Calculated properties

Task: estimate the HSE result for Ga2AlCu4BS8 (C2).
Answer: mean atomic volume 18 Å^3/atom

Q: What does EAM (force field) give for AlCu4 (P213)?
A: The mean atomic volume is 13 Å^3/atom.

Q: What does MACE-MPA-0+D3(BJ) (machine-learned potential) give for C16H4F10N4 (P-1) (at 1 GPa)?
A: The mean atomic volume is 10 Å^3/atom.
In the lab, C16H4F10N4 (P-1) at ambient pressure shows a volume of 10.82 Å³/atom (100 K, diffraction).

Q: What does AM05 give for MoNb7 (P4/mmm)?
A: The mean atomic volume is 17 Å^3/atom.

Q: What does PET-MAD-S 1.6 (machine-learned potential) give for Hf4TeSe3 (C2)?
A: The mean atomic volume is 20 Å^3/atom.

Task: estimate the r²SCAN result for IrTiZr (Imma) (+1% biaxial strain in the (001) plane).
Answer: mean atomic volume 18 Å^3/atom

Q: What does r²SCAN give for Ga5InN3As3 (Pmm2)?
A: The mean atomic volume is 17 Å^3/atom.

Task: estimate the SevenNet-l3i5 (machine-learned potential) result for Ga3Ag2Ba (P6/mmm).
Answer: mean atomic volume 23 Å^3/atom

Q: What does HSE give for In7Te (Fm-3m) (-1.6% uniaxial strain along [111])?
A: The mean atomic volume is 28 Å^3/atom.

Q: What does HSE give for PbMg2SrTe4 (P2/m)?
A: The mean atomic volume is 31 Å^3/atom.

Task: estimate the GGA-PBEsol result for Mo2VHfN4 (P3m1) (-1% biaxial strain in the (0001) plane).
Answer: mean atomic volume 10 Å^3/atom

Task: estimate the r²SCAN result for CrWMo2C2N2 (P-3m1).
Answer: mean atomic volume 10 Å^3/atom

Task: estimate the BEEF-vdW result for Mo2Al2C (P63/mmc).
Answer: mean atomic volume 15 Å^3/atom

Q: What does DFT-LDA give for Cu2CaAs2 (P4/nmm)?
A: The mean atomic volume is 17 Å^3/atom.

Q: What does r²SCAN give for B1 CdTe (+0.8% uniaxial strain along [001])?
A: The mean atomic volume is 28 Å^3/atom.
In the lab, unstrained CdTe (F-43m) shows a volume of 34.01 Å³/atom (diffraction).

Task: estimate the rev-vdW-DF2 result for CdN6 (P21/c).
Answer: mean atomic volume 15 Å^3/atom

Q: What does HSE give for ZnMgLi2Na2Te4 (Cm) (+1.2% uniaxial strain along [010])?
A: The mean atomic volume is 27 Å^3/atom.

Q: What does PET-MAD-S 1.6 (machine-learned potential) give for Sc2S2Te (Immm) (-1.5% biaxial strain in the (001) plane)?
A: The mean atomic volume is 25 Å^3/atom.

Task: estimate the PET-OMat-S (machine-learned potential) result for BaAgAuSiTe3Se (P1).
Answer: mean atomic volume 32 Å^3/atom

Task: estimate the GGA-PBEsol result for Ce2SeH4 (R-3m).
Answer: mean atomic volume 13 Å^3/atom

Q: What does GGA-PBEsol give for SnAg2MgTe3Se (Amm2) (Cm order with 42% unlike pairs)?
A: The mean atomic volume is 31 Å^3/atom.

Q: What does PET-OMat-S (machine-learned potential) give for ordered W0.5Mo0.5 (Cmm2) (+1% biaxial strain in the (001) plane)?
A: The mean atomic volume is 16 Å^3/atom.

Task: estimate the GGA-PBEsol result for ZrGeSiN4 (Imma) (+1% biaxial strain in the (001) plane).
Answer: mean atomic volume 11 Å^3/atom

Task: estimate the PET-OMat-S (machine-learned potential) result for GeRuSi (Pnma).
Answer: mean atomic volume 15 Å^3/atom